Calculated properties

Measurements on unstrained InP (F-43m) find a band gap of 1.29 eV (298 K). At the GW (G0W0 from PBE) level, zinc-blende InP (space group F-43m) (-1% uniaxial strain along [111]) shows a calculated electronic band gap of 1.25 eV. At the DFT (PBE) level, ZnCaO2 (space group P3m1, no. 156) shows a mass per unit volume of 3.776 g/cc, a mean nearest-neighbour distance of 2.076 Å, an a of 3.545 Å, a c-axis length of 11.11 Å and a mean distance d_avg of the 4 nearest atoms from the Ca site of 2.216 Å. In experiments on unstrained LiNbO3 (R-3c), the volume is 10.29 Å³/atom (diffraction). At the DFT-LDA level, paraelectric lithium niobate (space group R-3c, no. 167) ((0001) in-plane biaxial strain of +3%) shows a volume per atom of 10.7 Å³ per atom. According to r2SCAN+rVV10, TiPS3 (space group R-3, no. 148) has a N(E) within ~0.2 eV of E_F of 0.244 states/eV per atom, a spin polarization near E_F of -38.42 % and a largest local magnetic moment (spin contribution) of 0.848 μB. According to MACE-MPA-0 (machine-learned potential), Pb3AgLa5 (space group P63/mcm, no. 193) ((10-10) in-plane biaxial strain of +2.4%) has an energy relative to the unstrained structure of 5.444 meV per atom and an average in-plane stress (σ_xx + σ_yy)/2 (tensile > 0) of 1.061 GPa. At the DFT-LDA level, Sn2Ge5Si5 (space group P3m1, no. 156) shows a volume per atom of 22.5 Å³ per atom. At the rSCAN level, Ta2NbP3 (space group P-3m1) shows a volume per atom of 16.2 Å³ per atom. Experimentally, TiC (Fm-3m) has a density of 4.92 g/cm³ (298 K) and a = 4.32 Å. According to DFT-LDA, rocksalt titanium carbide (space group Fm-3m, no. 225) has a mass per unit volume of 5.127 g/cc, a mean nearest-neighbour distance of 2.132 Å, an a of 4.265 Å and a mean distance d_avg of the 6 nearest atoms from the Ti site of 2.132 Å. According to DFT (PBEsol), Al7Ni (space group C2/m, no. 12) ((001) in-plane biaxial strain of -2.25%) has a maximum first-shell bond length around nickel of 2.791 Å and a relative change in the (001) interplanar spacing of 1.831 %. At the revTPSS level, BSbO4 (space group P3121) shows a volume per atom of 11.5 Å³ per atom. At the SevenNet-l3i5 (machine-learned potential) level, ordered PtGe0.5Si0.5 (space group Pmn21, no. 31) ((010) in-plane biaxial strain of +2%, no out-of-plane cell relaxation) shows an energy relative to the unstrained structure of 12.22 meV per atom and an average in-plane stress (σ_xx + σ_yy)/2 (tensile > 0) of 5.653 GPa. According to DFT (PBE), rhombohedral aluminum carbide (space group R-3m, no. 166) (+2% [0001] uniaxial strain) has a mean transverse normal strain of -0.233 %.